Calculated properties

Task: estimate the DFT-r2SCAN result for SiO2 (Fd-3m).
Answer: volume per atom 16.9 Å3/atom
Experimentally, it has a volume of 15.04 Å³/atom (diffraction).

Task: estimate the r2SCAN+rVV10 result for tetragonal PbF4(001) with a fcc Cu(111) overlayer (remark: this method failed a lab check: work of separation).
Answer: work of interfacial separation 2.84 J/m^2

Q: What does r2SCAN with HSE06 band edges give for a film of Ag on amorphous Al2O3 (remark: a learned potential made the glass; doubtful)?
A: The Schottky barrier height for holes is 4.26 eV.

Task: estimate the r2SCAN+rVV10 result for monoclinic HfO2(10-1) with a trigonal PtSe2(0001) overlayer.
Answer: shortest nearest-neighbor distance across the interface 2.59 Å and dipole potential step across the interface -0.212 eV

Task: estimate the r2SCAN+rVV10 result for cubic ZnS(110) with an orthorhombic PdSi(101) overlayer, coincidence cell 2.
Answer: shortest nearest-neighbor distance across the interface 2.25 Å and dipole potential step across the interface -0.298 eV

Task: estimate the r2SCAN with HSE06 band edges result for CdSe(000-1) covered by VN (remark: this method failed a lab check: a barrier's change between two contacts on one III–V crystal; this method failed a lab check: a barrier's change between two nitrides or other such compounds on Si or Ge).
Answer: Schottky barrier height for electrons 0.290 eV and Schottky barrier height for holes 1.12 eV

Task: estimate the r2SCAN+rVV10 with HSE06 band edges result for a trigonal TiSe2(0001)/cubic CaTe(100) Schottky contact (remark: this method failed a lab check: a barrier's change between two metals on one substrate).
Answer: Schottky barrier height for electrons 2.08 eV and Schottky barrier height for holes -0.0514 eV

Q: What does HSE06 with spin–orbit coupling give for the InGaAs (43.75% In)/In0.3125Al0.5625Ga0.125As heterojunction on In0.25Ga0.75As(001)?
A: The electron barrier from In0.4375Ga0.5625As into In0.3125Al0.5625Ga0.125As is 0.603 eV, the hole barrier from In0.4375Ga0.5625As into In0.3125Al0.5625Ga0.125As is 0.327 eV, the calculated energy gap of In0.4375Ga0.5625As is 0.747 eV and the calculated energy gap of In0.3125Al0.5625Ga0.125As is 1.68 eV.

Q: What does r2SCAN+rVV10 with HSE06 band edges give for I4/mmm In(001) on Fm-3m Rb2PtCl6(100), fit 3 (remark: this method failed a lab check: a barrier's change between two metals on one substrate)?
A: The Schottky barrier height for electrons is 0.634 eV and the Schottky barrier height for holes is 2.38 eV.

Q: What does r2SCAN+rVV10 give for hexagonal GaS(0001) with a monoclinic TaTe2(20-1) overlayer?
A: The shortest nearest-neighbor distance across the interface is 3.80 Å and the dipole potential step across the interface is 0.0704 eV.

Q: What does r2SCAN+rVV10 give for Pm-3n W(100) on P63mc ZnO(10-10)?
A: The shortest nearest-neighbor distance across the interface is 1.88 Å and the dipole potential step across the interface is -0.148 eV.

Q: What does r2SCAN+rVV10 with HSE06 band edges give for P-1 In4Sn3O12(001) on R-3c Al2O3(0001)?
A: The hole barrier from In4Sn3O12 into Al2O3 is -0.177 eV and the electron barrier from Al2O3 into In4Sn3O12 is -5.59 eV.

Task: estimate the r2SCAN+rVV10 result for Al2O3(100) (β-gallia type) covered by Ir(001) (remark: this method failed a lab check: a work of adhesion's change between two substrates).
Answer: work of separation (WoS) 0.820 J/m^2, adhesion work (no more than twice the surface energy of the metal) 0.823 J/m^2 and Young–Dupré contact angle 140 degrees

Task: estimate the r2SCAN+rVV10 result for P63/mmc Ti(10-11) on Fm-3m Li2O(111) (remark: this method failed a lab check: work of separation).
Answer: work of interfacial separation 1.05 J/m^2

Task: estimate the r2SCAN+rVV10 with HSE06 band edges result for the antifluorite Na2Te(110)/rhombohedral InGaZnO4(11-20) heterojunction.
Answer: hole barrier from Na2Te into InGaZnO4 1.35 eV and electron barrier from InGaZnO4 into Na2Te 1.08 eV

Task: estimate the r2SCAN+rVV10 result for Pm-3m NbRh3(111) on P-3m1 Mg3Sb2(0001), fit 2.
Answer: shortest nearest-neighbor distance across the interface 2.65 Å and dipole potential step across the interface 2.61 eV

Q: What does r2SCAN+rVV10 with HSE06 band edges give for a cubic TiN(100)/trigonal CaCd2Sb2(10-11) Schottky contact (remark: this method failed a lab check: a barrier's change between two metals on one substrate)?
A: The Schottky barrier height for electrons is 0.165 eV and the Schottky barrier height for holes is 0.414 eV.

Q: What does r2SCAN+rVV10 give for cubic ZnS(100) with a TiO2(112) (I41/amd) overlayer, coincidence cell 2?
A: The work of interfacial separation is 1.17 J/m^2, the shortest nearest-neighbor distance across the interface is 2.00 Å and the dipole potential step across the interface is -0.837 eV.

Q: What does r2SCAN+rVV10 give for hexagonal AlN(11-20) with a rhombohedral PdCoO2(0001) overlayer (remark: this method failed a lab check: work of separation)?
A: The work of interfacial separation is 3.55 J/m^2.

Q: What does r2SCAN+rVV10 give for Sr-ended orthorhombic perovskite-structured SrZrO3(101) covered by CoAl(110) (remark: this method failed a lab check: a work of adhesion's change between two substrates)?
A: The work of separation (WoS) is 1.39 J/m^2, the adhesion work (no more than twice the surface energy of the metal) is 1.39 J/m^2 and the Young–Dupré contact angle is 119 degrees.

Q: What does r2SCAN+rVV10 give for cubic BaSe(100) with a HfO2(010) (Pbca) overlayer?
A: The work of interfacial separation is 0.819 J/m^2, the shortest nearest-neighbor distance across the interface is 2.54 Å and the dipole potential step across the interface is 1.67 eV.

Q: What does DFT-r2SCAN give for DyFeRuSiC (Amm2) (remark: 4f moments left out)?
A: The total magnetic moment per atom is 0.00 μB/atom.

Task: estimate the r2SCAN+rVV10 result for hexagonal Ta4AlC3(0001) with a hexagonal Mg(0001) overlayer, coincidence cell 2.
Answer: work of interfacial separation 2.93 J/m^2, shortest nearest-neighbor distance across the interface 2.98 Å and work function difference (Mg minus Ta4AlC3) -1.07 eV

Task: estimate the r2SCAN+rVV10 result for Hg3AlTe3Br3 (R3).
Answer: formation energy from the elements -0.61 eV/atom

Q: What does r2SCAN+rVV10 with HSE06 band edges give for the tetragonal ZnF2(101)/tetragonal MnF2(101) heterojunction?
A: The hole barrier from ZnF2 into MnF2 is -2.29 eV and the electron barrier from MnF2 into ZnF2 is -0.956 eV.

Task: estimate the DFT-r2SCAN result for CdSe(000-1) covered by TaB2.
Answer: γ_int 1.03 J/m^2

Task: estimate the r2SCAN+rVV10 result for orthorhombic InGaN2(010) [wurtzite (10-10)] with a cubic NaF(100) overlayer.
Answer: work of interfacial separation 0.661 J/m^2, shortest nearest-neighbor distance across the interface 2.27 Å and dipole potential step across the interface -1.81 eV

Task: estimate the r2SCAN+rVV10 result for orthorhombic YAlO3(110) with a rhombohedral Ti2O3(0001) overlayer.
Answer: shortest nearest-neighbor distance across the interface 1.89 Å and dipole potential step across the interface 0.872 eV

Task: estimate the r2SCAN+rVV10 with HSE06 band edges result for Fm-3m LiCl(100) on F-43m ZnS(100).
Answer: hole barrier from LiCl into ZnS -2.72 eV and electron barrier from ZnS into LiCl 1.77 eV

Task: estimate the r2SCAN+rVV10 result for tetragonal CuInSe2(110) with an orthorhombic MoO3(100) overlayer.
Answer: work of interfacial separation 0.401 J/m^2, shortest nearest-neighbor distance across the interface 1.96 Å and dipole potential step across the interface 1.34 eV

Q: What does r2SCAN+rVV10 with HSE06 band edges give for a cubic Fe4N(100)/orthorhombic CaTiO3(010) Schottky contact (remark: this method failed a lab check: a barrier's change between two metals on one substrate)?
A: The Schottky barrier height for electrons is 0.590 eV and the Schottky barrier height for holes is 3.34 eV.

Task: estimate the DFT-r2SCAN result for Fe6Al2H (Fm-3m).
Answer: formation energy from the elements -0.16 eV/atom